Calculated properties

orthorhombic NiFe₃B₂ [Fmm2], (110) facet, film 7.0 angstroms in thickness
functional: DFT-LDA
surface energy per unit area: 3.2 J/m2

trigonal MnLi₂O₂ [P-3m1], (0001) facet, film 15.7 angstroms in thickness
functional: DFT (PBE)
VBM depth below vacuum: 1.6 eV

orthorhombic GeS [Pnma], sheet, 4 layers
functional: rev-vdW-DF2
cleaving energy: 0.5 J/m2

Sb2SeTe2 [R3m]
functional: PBE+D3(BJ)
calculated band-gap energy: 0.2 eV
measured: Sb2SeTe2 (alloy, R-3m): band gap = 0.38 eV (4.2 K, infrared transmission)